DFT results

Ta5Cr (C2/m), uniaxially strained by +1% along [001] by GGA-PBEsol (remark: without LO-TO splitting) => highest optical phonon frequency at Γ 227 cm⁻¹
GaSb3Se3Te3 (Pm) by rVV10 (remark: without LO-TO splitting) => highest optical phonon frequency at Γ 186 cm⁻¹
rutile GeO2 (P42/mnm) by GGA-PBEsol (remark: without LO-TO splitting) => highest optical phonon frequency at Γ 817 cm⁻¹; vs experiment: highest zone-centre phonon 870 cm⁻¹ (rutile, single crystal, nonpolarized backscattering Raman)
V3RuN (Pm-3m) by PET-MAD-S 1.6 (machine-learned potential) (remark: without LO-TO splitting) => highest optical phonon frequency at Γ 741 cm⁻¹
ZrIr2 (Cmmm) by r²SCAN (remark: without LO-TO splitting) => highest optical phonon frequency at Γ 248 cm⁻¹
Sr2Au2AsPO8 (Amm2) by r²SCAN (remark: without LO-TO splitting) => highest optical phonon frequency at Γ 1014 cm⁻¹
ScSn (Cmcm) by BEEF-vdW (remark: without LO-TO splitting) => highest optical phonon frequency at Γ 221 cm⁻¹
thortveitite-type In2Ge2O7 (C2/m) by r2SCAN+D3(BJ) (remark: without LO-TO splitting) => highest optical phonon frequency at Γ 1027 cm⁻¹
Rb2ZnF6 (Fm-3m) by r²SCAN (remark: without LO-TO splitting) => highest optical phonon frequency at Γ 498 cm⁻¹
YAsV2O8 (I-4m2) by vdW-DF3-opt2 (remark: without LO-TO splitting) => highest optical phonon frequency at Γ 908 cm⁻¹
Hf3SnS8 (P2) by MACE-MPA-0 (machine-learned potential) (remark: without LO-TO splitting) => highest optical phonon frequency at Γ 359 cm⁻¹
Ti3Rh2Pd (P4/mmm) by SevenNet-0 (machine-learned potential) (remark: without LO-TO splitting) => highest optical phonon frequency at Γ 189 cm⁻¹
FrLi3S2 (P-3m1), biaxially strained by -2% in the (10-10) plane by r²SCAN (remark: without LO-TO splitting) => highest optical phonon frequency at Γ 670 cm⁻¹
HgAlTlSnBr4 (Cm) by GGA-PBEsol (remark: without LO-TO splitting) => highest optical phonon frequency at Γ 188 cm⁻¹
Co3Ge (Pm-3m) by HSE (remark: without LO-TO splitting) => highest optical phonon frequency at Γ 277 cm⁻¹
Sn3PbSi (R3m), lattice fixed to that of Sn3GeSi by GGA-PBEsol (remark: without LO-TO splitting) => highest optical phonon frequency at Γ 350 cm⁻¹
beta-MoB (Cmcm), biaxially strained by +1.2% in the (100) plane by r²SCAN (remark: without LO-TO splitting) => highest optical phonon frequency at Γ 667 cm⁻¹
LuB6 (Pm-3m) by GGA-PBEsol (remark: without LO-TO splitting) => highest optical phonon frequency at Γ 1396 cm⁻¹
Mo3Ag2Cu3 (Amm2) by GGA-PBEsol (remark: without LO-TO splitting) => highest optical phonon frequency at Γ 253 cm⁻¹
YVS4 (I41/a) by PET-OMAD-S (machine-learned potential) (remark: without LO-TO splitting) => highest optical phonon frequency at Γ 458 cm⁻¹
Ta2MoNi (P4/mmm) by EAM (force field) (remark: without LO-TO splitting) => highest optical phonon frequency at Γ 214 cm⁻¹
SrCaPt2Mg (Imm2) by GGA-PBEsol (remark: without LO-TO splitting) => highest optical phonon frequency at Γ 297 cm⁻¹
Ba2Fe2Rh2SbAs3 (C2) by GGA-PBEsol (remark: without LO-TO splitting) => highest optical phonon frequency at Γ 288 cm⁻¹
BaLaF5 (C2/c) by GGA-PBEsol (remark: without LO-TO splitting) => highest optical phonon frequency at Γ 419 cm⁻¹